compound & symmetry & case & expt. & method & remark & result \\
\hline
Se$_{5}$S$_{3}$ & P1 & - & - & rev-vdW-DF2 & - & density 3.827 g/cm³; mean distance to the nearest neighbour 2.200 Å; lattice constant a 5.517 Å; lattice constant b 6.346 Å; lattice constant c 6.391 Å; mean distance from Se to its 2 nearest neighbours 2.324 Å \\
TiIrO$_{4}$ & - & (110) slab, ~9 Å slab cut parallel to {100} of the tetragonal parent structure, with S occupying the outermost O sites & - & r2SCAN & - & work function 6.28 eV \\
Cu$_{4}$CoSn$_{2}$S$_{7}$ & C2 & - & - & HSE06 & not the ground state & formation energy -0.53 eV/atom \\
Li$_{2}$CaI$_{4}$ & C2/m & - & - & HISS+SOC & - & calculated band gap 5.22 eV \\
Sc$_{2}$In$_{2}$AlGa$_{2}$N$_{7}$ & Cm & - & - & PET-MAD-S 1.6+D3(BJ) (machine-learned potential) & - & highest zone-centre vibration of the computed cell 688.2 cm⁻¹ \\
(100) Sr$_{2}$Pd$_{4}$P$_{3}$ surface & I$\bar{4}$m2 & 4.2 Å slab & - & r2SCAN & - & work function 3.81 eV \\
Rb$_{2}$Tl$_{4}$TaNbSe$_{8}$ & P$\bar{4}$2m & - & - & PET-OMat-S (machine-learned potential) & - & volume 34.6 Å³/atom \\
(10$\bar{1}$0) KBr$_{3}$ surface & R$\bar{3}$m & 10.7 Å slab & - & r2SCAN & - & calculated band gap 1.96 eV \\
NbSnPtS$_{6}$ & P3m1 & substitutional tantalum impurity at the platinum site (Ta$_{Pt}$), 1-in-4 replacement & - & r2SCAN & doubtful: it includes the strain energy of another functional's geometry & substitution energy -1.23 eV \\
BaAg2GeS4 & I222 & (001) surface, 4.0 Å film & - & HSE06 & - & ionization potential 6.26 eV \\
CsCl-type TiRu & - & substitutional cadmium impurity at the titanium site (Cd$_{Ti}$), 1-in-16 replacement & - & PBEsol & - & density of states within about 0.4 eV of the Fermi level 0.310 states/eV per atom \\
Ba2MgF6 & I4/mmm & - & - & PBEsol & - & electron effective mass 0.66 m_e \\
ScTi$_{2}$Co$_{3}$ & P4/mmm & - & - & SevenNet-0 (machine-learned potential) & - & volume 13.9 Å³/atom \\
Y3AlSe2 & Immm & (001) surface, 19.0 Å film & - & r2SCAN & - & work function 2.71 eV \\
(100) Ag$_{2}$Zn$_{8}$Ga surface & C2/m & 20.1 Å slab & - & HSE06 & doubtful & density of states within about 0.2 eV of the Fermi level 0.235 states/eV per atom \\
Hg$_{3}$ZrS$_{2}$Cl$_{6}$ & P2$_{1}$/c & - & a = 6.622, c = 12.908 Å (diffraction, on the paper's own axes) & PBEsol & - & lattice constant a 6.736 Å; lattice constant b 7.481 Å; lattice constant c 12.92 Å; β of the conventional cell 90.31 ° \\